Simulation summary

Mo3P4 in #194 | r2SCAN meta-GGA | volume per atom 15 A^3/atom
Co3SbTe3Se2 in #4 | r2SCAN meta-GGA | volume per atom 20 A^3/atom
Re2W7B4C7 in #25 | r2SCAN meta-GGA | volume per atom 10 A^3/atom
GaAlB2O6 in #148 | r2SCANh | volume per atom 8 A^3/atom
Cs4Nb20S41 in R3m | r2SCAN+rVV10 | volume per atom 26 A^3/atom
Cd4Te2SeS in I-42m | r2SCAN+rVV10 | volume per atom 30 A^3/atom
AlMn3 in #225 | r2SCAN meta-GGA | volume per atom 15 A^3/atom
InPtY in #189 | r2SCAN meta-GGA | volume per atom 22 A^3/atom
CdZnGe2As4 in I-4, no spin | HSE06 hybrid DFT | volume per atom 24 A^3/atom
Te2O5 (ditellurium pentoxide) in #4 | HSE06 hybrid DFT | volume per atom 14 A^3/atom; vs observed: volume = 13.85 Å³/atom (diffraction)
BeAg2SiS4 in #7 | r2SCAN+rVV10 | volume per atom 19 A^3/atom
orthorhombic beta-lithium aluminate | r2SCAN meta-GGA | volume per atom 10 A^3/atom; vs observed: LiAlO2 (P41212): volume = 10.43 Å³/atom (345 K, diffraction)
Ce2Y15Ta5Tc2O42 in P1 | r2SCAN meta-GGA | volume per atom 13 A^3/atom
RhLi4H4 in #87 | DFT (PBEsol) | volume per atom 9 A^3/atom; vs observed: volume = 9.18 Å³/atom (diffraction)
Be3Ti in #194 | r2SCAN meta-GGA | volume per atom 10 A^3/atom
CaSnN2 in Pna21 | r2SCAN+rVV10 | volume per atom 16 A^3/atom
W26C27 in #187 | r2SCAN meta-GGA | volume per atom 11 A^3/atom
HfScLaCaO6 in #7 | r2SCAN meta-GGA | volume per atom 13 A^3/atom
FeZrSi in #62 | r2SCAN meta-GGA | volume per atom 15 A^3/atom
ScAlB2O6 in #148 | r2SCAN meta-GGA | volume per atom 9 A^3/atom
Mn2Rh2Sb in P-3m1 | r2SCAN meta-GGA | volume per atom 17 A^3/atom
Al13AsP10Se3 in #143 | r2SCAN+rVV10 | volume per atom 21 A^3/atom
Ta6CsSi6N15F in #174 | r2SCAN meta-GGA | volume per atom 13 A^3/atom
InGaF4 in Cmcm | r2SCAN meta-GGA | volume per atom 16 A^3/atom
WNbO5 in #12 | r2SCAN+U | volume per atom 14 A^3/atom
Zn7MgO8 in #8 | HSE06 hybrid DFT | volume per atom 12 A^3/atom
AlHgCuTe3 in #20 | r2SCAN+rVV10 | volume per atom 29 A^3/atom
TlF3 (thallium(III) fluoride) in #62 | r2SCAN+rVV10 | volume per atom 12 A^3/atom; vs observed: volume = 12.25 Å³/atom (diffraction)
Co8Mn in #139 | r2SCAN meta-GGA | volume per atom 11 A^3/atom
WAs2 (tungsten diarsenide) in #12 | DFT (PBEsol) | volume per atom 17 A^3/atom
Al4ZrC4 in #164 | r2SCAN meta-GGA | volume per atom 12 A^3/atom
ScCuGe in P-62m | HSE06 hybrid DFT | volume per atom 16 A^3/atom